DFT results

Ga2AlAs2Sb [Imm2]; DFT-PBEsol; computed Eg (direct): 0.422 eV
Ga2AlB3N6 [Amm2], at 1.5 GPa; HSE06@PBE; computed Eg (direct): 3.578 eV
monoclinic rubidium dichromate [C2/c, #15], uniaxially strained by -1.5% along [010]; PW91; computed Eg (direct): 2.781 eV
In2GaAlS6 [P-6m2], at 2 GPa; LAK; computed Eg (direct): 1.329 eV
orthorhombic NaH2OCl [Cmcm, #63]; HSE06@PBE; computed Eg (direct): 6.645 eV
Sr2HfSnO6 [Fm-3m]; DFT-HSE06; computed Eg (direct): 5.432 eV
monoclinic Mo2S3Se [P21/m, #11]; PBE0@PBE; computed Eg (direct): 2.466 eV
rhombohedral zinc metastannate [R3c, #161]; DFT-HSE06; computed Eg (direct): 2.682 eV [lab value: band gap = 3.4 eV]
beta-NbNO, (001) biaxial strain, ε = +3%; DFT (LDA); computed Eg (direct): 1.545 eV [lab value: NbNO (P21/c): band gap = 2.1 eV (film)]
tetragonal Zr2SrBaO6 [P4/mmm, #123], (001) biaxial strain, ε = -4.5%; PBE0@PBE; computed Eg (direct): 5.954 eV
trigonal Mg3BeO4 [P3m1, #156]; HSE06@PBE; computed Eg (direct): 5.691 eV
orthorhombic WHfO5 [Pmm2, #25], (001) biaxial strain, ε = +1%; HSE06@PBE; computed Eg (direct): 1.550 eV
BaPbZr2O6 [P4/mmm]; LDA+U; computed Eg (direct): 3.388 eV
ZnTe [P6422]; DFT (LDA); computed Eg (direct): 0.618 eV [lab value: ZnTe (cubic, F-43m): band gap = 2.26 eV (300 K)]
rhombohedral IGZO [R3m, #160], uniaxially strained by -1.5% along [0001]; DFT-PBEsol; computed Eg (direct): 1.198 eV [lab value: unstrained InGaZnO4 (R-3m): band gap = 3.5 eV (single crystal)]
6H-cadmium iodide [P3m1, #156]; rVV10; computed Eg (direct): 2.081 eV [lab value: CdI2 (P63mc): smallest direct gap = 3.8 eV (at an unstated temperature, by optical reflectivity, on a single crystal)]
tetragonal zirconia, under +4.5% shear between [001] and [100]; HSE06@PBE; computed Eg (direct): 6.175 eV [lab value: ZrO2 (tetragonal, P42/nmc): smallest direct gap = 5.87 eV (film, nanostructure, 5 nm layers in Al2O3 nanolaminate, Al2O3 absorption subtracted, optical transmission and reflection)]
cubic TiOSe [F-43m, #216]; HSE03; computed Eg (direct): 1.141 eV
rhombohedral PbCs4Cl6 [R-3c, #167], (11-20) biaxial strain, ε = -2.4%; DFT-PBEsol; computed Eg (direct): 4.157 eV [lab value: unstrained PbCs4Cl6 (R-3c): optical gap = 4.37 eV (optical absorption)]
CsICl2 [R-3m], +1.5% shear strain between [0001] and [1-100]; GW (G0W0 from PBE); computed Eg (direct): 4.765 eV
Mg5ZnO6 [Cm]; DFT-PBEsol; computed Eg (direct): 2.884 eV
tetragonal BaLi4N2 [I41/amd, #141]; DFT-PBEsol; computed Eg (direct): 1.050 eV
CdZnSeTe [P3m1]; WC; computed Eg (direct): 0.741 eV
cubic indium fluoride [Pm-3m, #221]; GW (G0W0 from PBE); computed Eg (direct): 7.657 eV [lab value: InF3 (R-3c): band gap = 8.2 eV]
MoS2, sheet; DFT-HSE06; computed Eg (direct): 2.393 eV
tetragonal thallium indium diselenide [I4/mcm, #140]; HSE06@PBE; computed Eg (direct): 1.123 eV [lab value: smallest direct gap = 1.36 eV (TlSe type, single crystal, forbidden direct transition, extrapolated to zero pressure, optical absorption)]
cubic RbCsO [F-43m, #216], (001) biaxial strain, ε = -1%; DFT-r2SCAN; computed Eg (direct): 2.435 eV
tetragonal CdGeO2 [P4/nmm, #129]; DFT-r2SCAN; computed Eg (direct): 1.950 eV
tetragonal MgSnSe2 [P4mm, #99]; DFT (LDA) (remark: doubtful: the gap is so narrow that the bands may be crossed or inverted); computed Eg (direct): 0.413 eV
matlockite PbFCl, (001) biaxial strain, ε = +1.5%; DFT (LDA); computed Eg (direct): 3.176 eV [lab value: unstrained PbFCl (P4/nmm): band gap = 5.2 eV (single crystal, reflection spectroscopy)]
tetragonal lutetium niobate [P-4m2, #115]; HSE03; computed Eg (direct): 3.075 eV
In2TeSe, sheet; PBE0@PBE; computed Eg (direct): 2.437 eV